Calculations on AgCuAl (I4mm) (P = 16 GPa) with r2SCAN yield a unit cell dimension a of 3.018 Å, a cell length c of 8.541 Å, a density of 8.471 g/cm3, a mean NN distance of 2.513 Å and an average of the 10 shortest interatomic distances from the Al site of 2.609 Å.
Calculations on ordered Hf₀.₅Zr₀.₂₅Ti₀.₂₅Si (Pm) (+1.5% (001) biaxial strain) with PET-MAD-S 1.6 (machine-learned potential) yield a cell volume per atom of 16.9 Å3/atom.
Calculations on Pb₂SnTiO₆ (Imm2) with B3LYP yield a calculated Eg of 4.43 eV.
Calculations on CdCr₂S₄ thiospinel (+1% (001) biaxial strain, out-of-plane dimension fixed) with r2SCAN yield a max. atomic spin moment ms of 2.826 μB, a ΔE vs. the undeformed cell of 2.302 meV/atom and an average in-plane normal stress (+ tensile, − compressive) of 1.858 GPa. In the lab, unstrained CdCr2S4 (normal cubic spinel, Fd-3m) shows an ordered moment of 3 μB (single crystal, for Cr, 2 K, SQUID magnetometry).
Calculations on ordered AlAs₀.₅P₀.₅ (P-4m2) (uniaxial [001] strain of -1.5%) with LDA yield a mean transverse strain ε_trans of 0.514 %.
Calculations on InCu₃O₂ (R-3m) with PBEsol yield a unit cell dimension a of 5.733 Å, a cell length c of 9.730 Å, a density of 6.069 g/cm3, a mean NN distance of 1.936 Å, a shortest bond length from O to its first coordination sphere of 1.832 Å and a longest O bond length in the first coordination shell of 1.832 Å.
Calculations on AgBiO2 (C2/m) (-1.2% uniaxial strain along [001]) with PBEsol yield a cell volume per atom of 17.9 Å3/atom.
Calculations on cubic Laves phase HfFe₂ (keeping the LuFe₂ lattice) with PBEsol yield a magnetic moment of 1.08 Bohr magnetons per atom. In experiments on unstrained HfFe2 (Fd-3m), the saturation moment per atom is 1.12 μB (4.2 K, saturation magnetization).
Calculations on RuV3O8 (Cmmm) (-1% uniaxial strain along [001]) with PET-OMat-S (machine-learned potential) (remark: doubtful: it relaxed to a cell whose proportions differ from the given one's by over 8%) yield a ΔE vs. the undeformed cell of 0.689 meV/atom and a uniaxial tensile stress (negative in compression) of -2.169 GPa.
Calculations on defect chalcopyrite CdGa₂Te₄ (I-4) with PBE (remark: doubtful) yield a static relative permittivity of 13.2.
With rev-vdW-DF2, we obtain for BN (P-6m2) a cell volume per atom of 8.8 Å3/atom. Measurements on BN (F-43m) find a volume of 5.91 Å³/atom (diffraction).
With r2SCAN, we obtain for Mn₃CoAg₃O₈ (P-1) a magnetic moment of 0.87 Bohr magnetons per atom.
Calculations on AlPO₄ (I-4) with PBE yield a calculated Eg of 5.82 eV. When AlPO4 (phase not stated) is measured, the optical gap is 8.1 eV.
Calculations on CaCr4O7 (C2/c) with r2SCAN yield a max. atomic spin moment ms of 2.930 μB.
Calculations on MgCoTi₂O₆ (R3) (uniaxial [1-100] strain of +3.6%) with PBE yield a max. atomic spin moment ms of 2.490 μB, a ΔE vs. the undeformed cell of 8.241 meV/atom and a uniaxial tensile stress (negative in compression) of 7.192 GPa.
Calculations on PtPdTe₂Se₂ (P3m1) with PBEsol yield a cell volume per atom of 21.6 Å3/atom.
With PBE, we obtain for ordered In₀.₅Ga₂.₅P₂ (R3m) a calculated Eg of 0.00 eV.
Calculations on ordered Zr₀.₅Ti₀.₅O₂ (I-4m2) with HSEsol yield a calculated minimum vertical band gap of 3.865 eV. In the lab, Zr0.5Ti0.5O2 (alloy, Pbcn) shows a band gap of 3.65 eV (diffuse reflectance at room temperature).
With PBE, we obtain for InGaAlAs₃ (P3m1) (remark: doubtful) an elastic stiffness constant C44 of 29.55 GPa, a VRH Poisson's ratio of 0.262, a theoretical Vickers hardness (Hv, empirical model) of 4.723 GPa, an aggregate compressional wave velocity VP of 4.548 km s⁻¹, an aggregate shear-wave velocity VS of 2.581 km s⁻¹ and an elastic Debye temperature θD of 289.4 K.
Calculations on Zr₄IrCu₃ (P4/mmm) with MACE-MPA-0 (machine-learned potential) (remark: without LO-TO splitting) yield a highest-frequency Γ mode without LO–TO splitting of 172 1/cm.
With PET-OMat-S (machine-learned potential), we obtain for Si₆GeC₅ (P31m) (+2% (0001) biaxial strain, out-of-plane dimension fixed) a ΔE vs. the undeformed cell of 13.40 meV/atom and an average in-plane normal stress (+ tensile, − compressive) of 8.616 GPa.
With LDA (VWN), we obtain for TaReS₄ (P-6m2) a N(E) within ~0.2 eV of EF of 0.719 states/eV per atom.
Calculations on ScGe₂SbTe₅ (P3m1) (-0.5% (10-10) biaxial strain) with rev-vdW-DF2 yield a cell length c of 16.96 Å, a density of 6.054 g/cm3, a mean NN distance of 2.924 Å, a shortest bond length from Sb to its first coordination sphere of 2.969 Å, a longest Sb bond length in the first coordination shell of 3.255 Å and a lattice strain Δd/d0 of the (10-10) planes of 0.348 %.
With LDA, we obtain for SbBN₂ (P-3m1) a softest optical mode frequency at q = 0 (negative if unstable) of 17.23 1/cm.
With PET-MAD-S 1.6 (machine-learned potential), we obtain for Li2TiWO6 (P4/m) a cell volume per atom of 10.6 Å3/atom.
With GW (G0W0@PBE), we obtain for Al3As2Sb (P3m1) a calculated minimum vertical band gap of 1.560 eV.
Calculations on ordered Sn₀.₇₅Ge₀.₂₅O₂ (C2/m) with PET-OMat-S+D3(BJ) (machine-learned potential) yield a cell volume per atom of 11.7 Å3/atom.
With SCAN, we obtain for ZrTi₆N₇ (C2/m) (remark: doubtful: it includes the strain energy of another functional's geometry) a formation energy of -1.95 eV atom⁻¹.
With PET-OMat-S (machine-learned potential), we obtain for BiAlO3 (R3m) (+1.5% uniaxial strain along [11-20]) a cell volume per atom of 11.6 Å3/atom.
With PBEsol, we obtain for YCu (Pm-3m) (on the lattice of YZn) (remark: without LO-TO splitting) a highest-frequency Γ mode without LO–TO splitting of 124 1/cm.
Calculations on Pb₃ZrTi₂O₉ (P4mm) with MACE-MPA-0 (machine-learned potential) (remark: without LO-TO splitting) yield a highest-frequency Γ mode without LO–TO splitting of 884 1/cm.
With PBEsol, we obtain for MgCdGa (I-4m2) a unit cell dimension a of 4.754 Å, a cell length c of 6.029 Å, a density of 5.033 g/cm3 and a mean NN distance of 2.814 Å.